## Pt₂MoW (No. 123), substitutional Zn on the Pt site (Zn_Pt), 1 in 16
DFT (PBEsol) results
N(E) within ~0.4 eV of EF: 0.756 states/eV per atom

## Heusler AlCu₂Hf, neutral Al vacancy defect (Vac_Al), 32-atom cell
GAM results
N(E) within ~0.4 eV of EF: 0.329 states/eV per atom

## Ge₂Te (No. 11)
r2SCAN+rVV10 results
average volume per atom: 27.7 Å^3/atom

## AgPd₅Sc₄(110) slab (No. 123), 9.3 Å film
r2SCAN+SOC results
remark: doubtful: it includes the strain energy of another functional's geometry
surface formation energy: 1.24 J/m²

## CuK₂Rb₃AsP (No. 160)
DFT (PBEsol) results
formation enthalpy: -0.28 eV per atom

## Ga₄CuIr₂Sr(11-20) slab (No. 166), 10.6 Å film
DFT (r2SCAN) results
N(E) within ~0.2 eV of EF: 0.435 states/eV per atom

## Ba2V2O7 (C2/m), (110) surface, 12.3 Å film
DFT (PBEsol) results
remark: doubtful: the cells may differ in a second way, such as a distortion that only some of them made, so their differences needn't come from the stated change
surface formation energy: 0.38 J/m²

## CaHOAt (No. 12)
DFT (PBEsol) results
remark: without LO-TO splitting
highest-frequency Γ mode without LO–TO splitting: 3567 cm^-1

## ZrSeS (No. 74)
evGW0@r2SCAN results
calculated VBM–CBM gap: 0.87 eV
expt.: ZrSeS (alloy, P-3m1): band gap = 1.32 eV (optical absorption)

## Ag₃Pt (No. 221)
hybrid DFT (HSE06) results
calculated VBM–CBM gap: 0.00 eV

## Mo₁₅Si₂Sb₁₀ (No. 8), middle pair
DFT (r2SCAN) results
lattice parameter a: 14.22 Å
b: 10.15 Å
lattice parameter c: 10.06 Å
minimum distance between the two silicon atoms: 3.947 Å

## SnPb₄SSe₄(100) slab (No. 12), 12.3 Å film
DFT-LDA results
electron affinity χ: 4.19 eV

## Ga₅In₂Sb₇ (No. 1)
BEEF-vdW results
calculated energy gap between occupied and unoccupied states: 0.050 eV

## PaO2 (Fm-3m), (110) surface, 9.5 Å film
r2SCAN+D4 results
E_vac − EF: 2.14 eV

## Pd₁₂W(001) slab (No. 204), 7.3 Å film
DFT (PBEsol) results
N(E) within ~0.2 eV of EF: 1.157 states/eV per atom

## Ni₂La₂Ca (No. 65)
DFT (PBEsol) results
remark: without LO-TO splitting
highest-frequency Γ mode without LO–TO splitting: 157 cm^-1

## TiCl₃ (No. 15)
r2SCAN+D3(BJ) results
calculated largest Eg near the Fermi energy: 2.062 eV
calculated energy gap between occupied and unoccupied states: 0.210 eV

## Rh₅Nb, (100) slab, about 8 Å thick, with Hf for the outermost Nb
DFT (PBEsol) results
N(E) within ~0.2 eV of EF: 1.334 states/eV per atom

## Ir₃Ca₅O₁₂ (No. 189)
hybrid DFT (HSE06) results
N(E) within ~0.4 eV of EF: 0.286 states/eV per atom

## ZnAgMgSr(11-20) slab (No. 160), 9.3 Å film
BEEF-vdW results
remark: doubtful: it includes the strain energy of another functional's geometry
surface formation energy: 0.65 J/m²

## In₂NaI₃ (No. 71)
hybrid DFT (HSE06) results
calculated minimum direct band gap: 2.539 eV

## Ti₇HfN₄(010) slab (No. 44), 6.9 Å film
HISS results
N(E) within ~0.2 eV of EF: 0.344 states/eV per atom

## AuRbS₂ (No. 127)
DFT (PBEsol) results
GH: 13.18 GPa
E_Hill: 33.89 GPa
elastic constant C11: 35.17 GPa
elastic constant C12: 14.25 GPa
elastic constant C13: 12.94 GPa

## AuPt₂Sr₄(10-11) slab (No. 166), 8.8 Å film
PET-OMAD-S (machine-learned potential) results
surface formation energy: 0.40 J/m²